{"compound": "monoclinic Au2La3Sn4", "space_group": "C2/m", "method": "r²SCAN", "ΔEf [eV/atom]": -0.86}
{"compound": "tetragonal Ag2O4PRb", "space_group": "I-42m", "method": "r²SCAN", "ΔEf [eV/atom]": -1.62}
{"compound": "orthorhombic La2O7TaY", "space_group": "Cmcm", "method": "r²SCAN", "ΔEf [eV/atom]": -3.60}
{"compound": "tetragonal CaGa3Mn", "space_group": "I-4m2", "method": "r²SCAN", "ΔEf [eV/atom]": -0.43}
{"compound": "monoclinic As2Se3Sn6Te", "space_group": "C2/m", "method": "r2SCAN+rVV10", "ΔEf [eV/atom]": -0.25}
{"compound": "tetragonal GePt2SiSr", "space_group": "P4/nmm", "method": "r²SCAN", "ΔEf [eV/atom]": -0.92}
{"compound": "trigonal LaRhTe", "space_group": "P3m1", "method": "r²SCAN", "ΔEf [eV/atom]": -1.28}
{"compound": "YFeSbO6", "space_group": "P312", "method": "r2SCAN+U", "ΔEf [eV/atom]": -2.21}
{"compound": "monoclinic Nb2SiTe4", "space_group": "P21/c", "method": "r2SCAN+rVV10", "ΔEf [eV/atom]": -0.57}
{"compound": "Rb2Cu3RhF12", "space_group": "R-3m", "method": "r²SCAN", "ΔEf [eV/atom]": -2.14}
{"compound": "orthorhombic FePd3", "space_group": "Pmmn", "method": "r²SCAN", "ΔEf [eV/atom]": -0.15, "expt.": "FePd3 (Pm-3m): formation enthalpy = -63.99 kJ/mol (high-temperature direct synthesis calorimetry)"}
{"compound": "hexagonal Au4SrZn6", "space_group": "P-6m2", "method": "r²SCAN", "ΔEf [eV/atom]": -0.38}
{"compound": "Ca3Rh4Ge4", "space_group": "I-43m", "method": "r²SCAN", "ΔEf [eV/atom]": -0.83}
{"compound": "Ba4Sr3", "space_group": "I4/mmm", "method": "r²SCAN", "ΔEf [eV/atom]": -0.02}
{"compound": "cubic BNb2Rh6", "space_group": "Fm-3m", "method": "r²SCAN", "ΔEf [eV/atom]": -0.57}
{"compound": "tetragonal InRh6U", "space_group": "P4/mmm", "method": "r²SCAN", "ΔEf [eV/atom]": -0.50}
{"compound": "hexagonal In3La3Pd2Rh", "space_group": "P-62m", "method": "r²SCAN", "ΔEf [eV/atom]": -0.86}
{"compound": "monoclinic Ag2In2Sr", "space_group": "C2/m", "method": "r²SCAN", "ΔEf [eV/atom]": -0.33}
{"compound": "AgAu4Zn4", "space_group": "I4/m", "method": "r²SCAN", "ΔEf [eV/atom]": -0.14}
{"compound": "Y2Ru2Al", "space_group": "C2/c", "method": "r²SCAN", "ΔEf [eV/atom]": -0.50}
{"compound": "RbCuAsCl6", "space_group": "C2", "method": "r2SCAN+rVV10", "ΔEf [eV/atom]": -1.12}
{"compound": "KLuGeS4", "space_group": "P21", "method": "r2SCAN+rVV10", "ΔEf [eV/atom]": -1.42}
{"compound": "orthorhombic BiHO6Se2", "space_group": "Cmc21", "method": "r2SCAN+rVV10", "ΔEf [eV/atom]": -1.00}
{"compound": "Ba2RhAgN", "space_group": "P4/mmm", "method": "r2SCAN+rVV10", "ΔEf [eV/atom]": -0.52}
{"compound": "monoclinic BaO6P2Rb2", "space_group": "C2/m", "method": "r²SCAN", "ΔEf [eV/atom]": -2.60}
{"compound": "orthorhombic Au2Sc7Te2", "space_group": "Imm2", "method": "r²SCAN", "ΔEf [eV/atom]": -0.86}
{"compound": "Hf2VAl", "space_group": "P4/mmm", "method": "r²SCAN", "ΔEf [eV/atom]": -0.24}
{"compound": "orthorhombic Cu4Si2Sn2Y3", "space_group": "Immm", "method": "r²SCAN", "ΔEf [eV/atom]": -0.64}
{"compound": "TmBiCl6", "space_group": "C2", "method": "r2SCAN+rVV10", "ΔEf [eV/atom]": -1.95}
{"compound": "hexagonal Mn6Si6Ti", "space_group": "P6/mmm", "method": "r²SCAN", "ΔEf [eV/atom]": -0.39}
{"compound": "AuInS2", "space_group": "P63/mmc", "method": "r²SCAN", "ΔEf [eV/atom]": -0.53}
{"compound": "monoclinic BaScTe3", "space_group": "C2/m", "method": "r2SCAN+rVV10", "ΔEf [eV/atom]": -1.46}